Within DFT (r2SCAN), Ti5TaC3 [C2/m, No. 12] is found to have a spectral reflectance R(λ) at 450 nm of 45 %, a spectral reflectance R(λ) at 550 nm of 44 %, a spectral reflectance R(λ) at 633 nm of 44 % and a spectral reflectance R(λ) at 650 nm of 44 %. cubic CsSnI3 [Pm-3m, No. 221] was studied in hybrid DFT (HSE06), where its calculated bandgap energy equals 0.49 eV. Sc6RhO12 [R-3, No. 148] was studied in DFT (r2SCAN), where its ΔE_hull equals 68 meV/atom, its E_coh equals 6.48 eV atom⁻¹ and its theoretical density equals 4.39 g/cm³. C14H13Cl2NO4 [P-1, No. 2] was studied in r2SCAN+rVV10 shifted to the HSE06 gap, where its static refractive index n(0) equals 1.71, its electronic dielectric constant equals 2.93, its refractive index at 589 nm equals 1.74, its double refraction at long wavelengths equals 0.242, its birefringence value (Δn) at λ = 589 nm equals 0.270 and its Abbe coefficient equals 31. Within r2SCAN shifted to the HSE06 gap, Na2SeO4 [Cmcm, No. 63] is found to have an a-axis refractive index at 589 nm of 1.61, a refractive index at 589 nm for light polarized along b of 1.62 and an index of refraction along c at a wavelength of 589 nm of 1.61. Experimentally, Na2SeO4 (Fddd) has a refractive index of 1.506 (powder, at 589 nm, least principal value, grain immersion). Within DFT (r2SCAN), NiC2N4H2 [Pnnm, No. 58] is found to have a shortest N–H distance of 1.02 angstrom, a shortest C–N distance of 1.17 angstrom and a shortest Ni–N distance of 2.01 angstrom. Within DFT (r2SCAN), YNbFe2 [P4/mmm, No. 123] is found to have an average Y Bader charge of 1.38 e, an average Nb Bader charge of 0.68 e and an average Fe Bader charge of -1.03 e. Within DFT (r2SCAN), VRu3Si [Cmcm, No. 63] is found to have an absorptive part ε_2 of the interband dielectric function averaged from 800 to 2500 nm of 38. Within r2SCAN shifted to the HSE06 gap + SOC, K2PbGeCl6 [R3, No. 146] is found to have a direct absorption edge (α = 1 μm⁻¹) of 3.06 eV, a calculated absorption threshold measured from the band-gap energy of 0.04 eV, a direct absorption edge (α = 10 μm⁻¹) of 3.67 eV, an α_dir(589 nm) of 0.00 per μm and a η_max of an ideal 0.5 μm thick solar cell (direct transitions only) of 3.7 %. Cu2CdSnTe2Se2 [Fmm2] was studied in r2SCAN+rVV10, where its K_0 equals 57 GPa. C21H21NO [P1] was studied in r2SCAN+rVV10, where its C 2p orbital occupancy per atom equals 2.9, its barycentre of the filled part of the C 2p band referenced to the valence band edge E_v equals -5.09 eV, its H 1s orbital occupancy per atom equals 0.7, its barycentre of the filled part of the H 1s band referenced to the valence band edge E_v equals -5.91 eV, its O 2p orbital occupancy per atom equals 4.7 and its barycentre of the filled part of the O 2p band referenced to the valence band edge E_v equals -2.85 eV. Pd2ScF8 [C2/m, No. 12] was studied in DFT (r2SCAN), where its C46 equals 1.4 GPa. Within DFT (r2SCAN), HfRh4Zn2Si [P4/mmm, No. 123] is found to have a DOS at E_F with SOC of 0.20 per eV per atom and a cohesive energy with SOC of 5.16 eV atom⁻¹. AgPS2 [R-3, No. 148] was studied in DFT (r2SCAN), where its calculated bandgap energy equals 2.03 eV. Ca2Au3In [Fmmm] was studied in DFT (r2SCAN), where its product of resistivity and electron mean free path along the least favourable axis equals 17.3 ×10⁻¹⁶ Ω m². MnPdTe4 [C2/m, No. 12] was studied in r2SCAN+rVV10, where its C11 equals 53.2 GPa, its C12 equals 37.1 GPa, its C13 equals 35.8 GPa, its C22 equals 98.7 GPa, its C23 equals 26.3 GPa and its C33 equals 104 GPa. Cu3PdO6 [P2/m, No. 10] was studied in hybrid DFT (HSE06), where its calculated direct band gap equals 1.17 eV. Within r2SCAN+rVV10, AgIrTe4 [P2/m] is found to have an elastic shear modulus of 29.7 GPa, a Young's modulus E of 73.2 GPa, a Poisson coefficient of 0.23, a theoretical density of 8.49 g/cm³, an inverse volume compressibility of 42.3 GPa and a universal anisotropy of 0.78. Li2Mn3O7 [P-1, No. 2] was studied in r2SCAN+U, where its ΔE_hull equals 18 meV/atom and its theoretical density equals 4.08 g/cm³. CaPbVCl6 [P-31c, No. 163] was studied in r2SCAN+U+rVV10, where its ab-plane effective electron mass equals 1.6 m₀ and its electron mass parallel to the c-axis equals 0.97 m₀. Within DFT (r2SCAN), Ba2Mg3In4Al [P-4m2, No. 115] is found to have a CIELAB lightness of 79, a CIELAB a* of -2, a color parameter b* of -5 and a CIELAB chroma of 5. Sc2HfZr3N6 [C2/m, No. 12] was studied in DFT (r2SCAN), where its DOS at E_F with SOC equals 0.26 per eV per atom and its cohesive energy with SOC equals 7.01 eV atom⁻¹. La2Pt4Zn3In [P-4m2, No. 115] was studied in DFT (r2SCAN), where its principal component of the electric field gradient at the lanthanum site equals 4.42 ×10²¹ V/m², its EFG asymmetry parameter η at the La site equals 0.37, its magnitude of the La quadrupole coupling constant equals 22.0 MHz, its position of the highest-frequency peak in the lanthanum NQR spectrum equals 4.65 MHz, its principal component of the electric field gradient at the indium site equals -6.54 ×10²¹ V/m² and its EFG asymmetry parameter η at the In site equals 0.00. Within DFT (r2SCAN), Y6Cu5Al [Cmmm] is found to have an ε_2 at 3 eV excluding the intraband (Drude) term of 8.5 and an ε_2 at 5 eV excluding the intraband (Drude) term of 7.9.